DFT results

* In$_{5}$ScN$_{6}$ (space group P3m1): TM (remark: doubtful: the gap is so narrow that the bands may be inverted) electron band mass 0.06 m_0
* Hf$_{2}$PbSrO$_{6}$ (space group Imm2), on the lattice of BaPbHf2O6: HSE06 hybrid DFT nearest-neighbor distance averaged over all atoms 2.171 Å, average distance from the Sr site to its 12 nearest neighbors 2.953 Å
* In$_{2}$Sc$_{2}$S (space group R-3m): PET-MAD-S 1.6 (machine-learned potential) elastic stiffness c44 13.01 GPa, ν$_{VRH}$ 0.334, longitudinal sound speed in the polycrystalline material 4.295 km s⁻¹, polycrystalline shear wave velocity 2.147 km s⁻¹, Θ$_{D}$ (elastic) 254.6 K
* MoTi$_{2}$Mg (space group P4/mmm): DFT (PBEsol) lowest zone-center optical phonon frequency (negative if imaginary) 128.8 cm-1, ρ$_{ph}$(300 K) in the ab plane 52.56 uOhm cm, c-axis electron-phonon resistivity at 300 K 54.55 uOhm cm, electron-phonon coupling parameter 0.724, average distance an electron travels between collisions at 300 K 2.931 nm
* RuPdSi2 (space group Fm-3m): HSE06 hybrid DFT heat of formation -0.34 eV/atom
* Mo$_{2}$WS$_{5}$Te (space group P3m1): HSE06+D3(BJ) heat of formation -0.88 eV/atom
* Al$_{3}$CoSc$_{3}$Ge$_{2}$ (space group P-62m): TM volume per atom 16.5 Å^3/atom
* Ca$_{2}$SrF$_{6}$ (space group P-31m): r2SCAN meta-GGA volume per atom 16.8 Å^3/atom
* Zn$_{2}$Be$_{2}$SeTe$_{3}$ (space group Cm): DFT (PBEsol) lowest zone-center optical phonon frequency (negative if imaginary) 48.85 cm-1, mean high-frequency relative permittivity 7.992, long-wavelength refractive index n$_{∞}$ averaged over polarisation directions 2.827
* Pd$_{3}$Ca$_{2}$Si (space group R-3m): SCAN volume per atom 17.9 Å^3/atom
* VTiS$_{2}$Te$_{2}$ (space group P-6m2), on the lattice of TiMoS2Te2: rVV10 (remark: without LO-TO splitting) top zone-centre optical mode 345 cm-1
* Ti$_{4}$C$_{3}$Si (space group Pmm2): HISS+SOC calculated E$_{g}$ 0.00 eV
* Ga$_{2}$CuNiCo (space group P3m1): r2SCAN meta-GGA lowest zone-center optical phonon frequency (negative if imaginary) 99.74 cm-1
* tellurium trioxide (space group R-3c), -0.8% biaxial strain in the (10-10) plane: HSE03 calculated direct gap E$_{g}$,dir 2.834 eV
* IBrCl$_{2}$ (space group P-1): HSE06+D3 volume per atom 35.3 Å^3/atom
* Cu3Au-type SnNi$_{3}$: DFT-LDA electronic DOS in a window of about ±0.2 eV centered on the Fermi energy 0.675 states/eV per atom, avg. Fermi velocity v$_{F}$ 1.495 10⁵ m/s
* CaCd2Sb2 (space group P-3m1): r2SCAN meta-GGA volume per atom 28.9 Å^3/atom [experimental value: volume = 28.44 Å³/atom (diffraction)]
* W$_{4}$Ti (space group I4/m): DFT (PBEsol) volume per atom 15.6 Å^3/atom
* In5AlP6 (space group P3m1): optB88-vdW (remark: doubtful: it includes the strain energy of another functional's geometry) heat of formation -0.27 eV/atom
* antiperovskite Sc3InN (space group Pm-3m): PET-OMat-S (machine-learned potential) volume per atom 17.9 Å^3/atom [experimental value: volume = 17.60 Å³/atom (diffraction)]
* AuAg2Zn (space group I4/mmm): optB88-vdW volume per atom 17.0 Å^3/atom
* Zn$_{4}$Si (space group Im-3m): HISS calculated E$_{g}$ 0.00 eV
* PbSnGe$_{4}$ (space group Cm): HSE06 hybrid DFT electronic DOS in a window of about ±0.4 eV centered on the Fermi energy 0.100 states/eV per atom, ΔE$_{mix}$ vs. Imma SnGe$_{2}$ and Imma PbGe$_{2}$ 11.34 meV atom⁻¹
* BaSrAuGe (space group R3m): r²SCAN+SOC electronic DOS in a window of about ±0.2 eV centered on the Fermi energy 0.699 states/eV per atom, avg. Fermi velocity v$_{F}$ 3.020 10⁵ m/s
* PbAl$_{2}$Co$_{2}$Si (space group Imma): rev-vdW-DF2 calculated E$_{g}$ 0.00 eV
* NiScLiGe (space group F-43m), on the lattice of LiScNiSi: DFT (PBEsol) maximum local spin moment 0.000 μ_B
* Pd$_{2}$YMg (space group P4/mmm): DFT-LDA volume per atom 17.7 Å^3/atom
* V$_{3}$Zr$_{3}$C$_{5}$N (space group P4/mmm): mTASK calculated E$_{g}$ 0.00 eV
* CS2 (space group R-3c), at 4 GPa: rVV10 lowest zone-center optical phonon frequency (negative if imaginary) 30.39 cm-1
* Hg5Zn2Te7 (space group I-4m2): PET-OMat-S (machine-learned potential) volume per atom 34.7 Å^3/atom
* CuFeC$_{5}$N$_{6}$O (space group I4mm), +2.4% biaxial strain in the (001) plane: SevenNet-l3i5+D3(BJ) (machine-learned potential) (remark: doubtful: it relaxed to a cell whose proportions differ from the given one's by over 8%) volume per atom 18.8 Å^3/atom
* SiCN$_{2}$ (space group Pmn2$_{1}$), +3% biaxial strain in the (001) plane: r2SCAN meta-GGA calculated direct gap E$_{g}$,dir 2.107 eV